DFT results

1. triclinic Mn3Na5F12 in P-1: r2SCAN+U heat of formation -2.96 eV/atom
2. Zr2BrCl3 in P-6m2: HSEsol heat of formation -1.82 eV/atom
3. tetragonal Mn2SiO4 (dimanganese silicate) in P-42m: DFT (r2SCAN) heat of formation -2.35 eV/atom; vs measured: Mn2SiO4 (tephroite, Pnma): formation enthalpy = -413.5 kcal/mol (298 K)
4. silver indium ditelluride chalcopyrite: HSE06+D3 heat of formation -0.30 eV/atom; vs measured: formation enthalpy = -115 kJ/mol, or -0.298 eV per atom (at 298 K, by electromotive force measurements)
5. orthorhombic Ni3O4H in Imma: r2SCAN+U heat of formation -1.12 eV/atom
6. monoclinic PtKAs in P21/c: DFT (r2SCAN) heat of formation -0.65 eV/atom
7. KFeO2 in P41212: r2SCAN+U heat of formation -1.79 eV/atom; vs measured: KFeO2 (Pbca): formation enthalpy = -691 kJ/mol (298 K, thermochemical tables)
8. hexagonal YGe2 in P6/mmm: DFT-PBE heat of formation -0.50 eV/atom
9. TlAg3O3 in I4132: DFT (r2SCAN) heat of formation -0.21 eV/atom
10. perovskite TcCaO3: r2SCAN+rVV10 heat of formation -2.48 eV/atom
11. trigonal Sn2BO3I in P321: r2SCAN+rVV10 heat of formation -1.64 eV/atom
12. L21 InTiAu2: DFT (r2SCAN) heat of formation -0.34 eV/atom
13. cubic KH (potassium hydride) in Fm-3m: DFT-PBE heat of formation -0.20 eV/atom; vs measured: formation enthalpy = -57.7 kJ/mol, or -0.299 eV/atom (fcc)
14. LiVO3 in R3c: DFT-PBE heat of formation -2.30 eV/atom
15. trigonal SrLiHTe in P3m1: DFT-PBE heat of formation -1.03 eV/atom
16. hexagonal Al2Ni4ThCe in P-6m2: DFT (r2SCAN) heat of formation -0.53 eV/atom
17. InMo3S3 in P63/m: DFT (r2SCAN) heat of formation -0.61 eV/atom
18. cubic Ca3SbP in Pm-3m: r2SCAN+rVV10 heat of formation -1.17 eV/atom
19. hexagonal Cu3Zr2Hf2 in P6/mmm: DFT (r2SCAN) heat of formation -0.06 eV/atom
20. monoclinic SrSiN2 in P21/c: DFT-PBE heat of formation -1.16 eV/atom
21. rhombohedral MoCsCl6 in R-3m: DFT (r2SCAN) heat of formation -1.40 eV/atom
22. monoclinic VPO4·H2O in C2/c: r2SCAN+rVV10 heat of formation -2.11 eV/atom
23. orthorhombic Na2Se (disodium selenide) in Pnma: DFT (r2SCAN) heat of formation -1.24 eV/atom; vs measured: Na2Se (cubic, Fm-3m): formation enthalpy = -343 kJ/mol (298 K)
24. Ca2Rh6B3 in Pmm2: DFT (r2SCAN) heat of formation -0.60 eV/atom